Calculated properties

| Crystal | Space group | System | expt. | Method | Computed band gap [eV] |
|---|---|---|---|---|---|
| Cd5SSe3Te | Imm2 | - | - | mBJ | 1.7 |
| Na2RbPS4 | I-42m | - | - | WC | 2.6 |
| thortveitite (Sc2Si2O7) | - | biaxial ε_∥ = -1.5%, (100) plane | - | DD-RSH-CAM | 8.8 |
| Ba2Ag5BiSe5S | Cm | - | - | DFT-HSE06 | 1.6 |
| Ga4PAs3 | Pm | - | Ga4PAs3 (alloy, F-43m): band gap = 1.72 eV (film, photoluminescence) | optPBE-vdW | 0.3 |
| PtS | P4_2/m | - | PtS (P42/mmc): optical gap = 0.8 eV (298 K) | TPSSh | 1.0 |
| tetragonal BaMoO4 | - | - | band gap = 4.43 eV (Urbach fit of absorption edge) | DFT-HSE06 | 5.6 |
| Bi12SnO20 | I23 | - | band gap = 2.86 eV (powder, 295 K, diffuse reflectance) | DFT-HSE06 | 3.6 |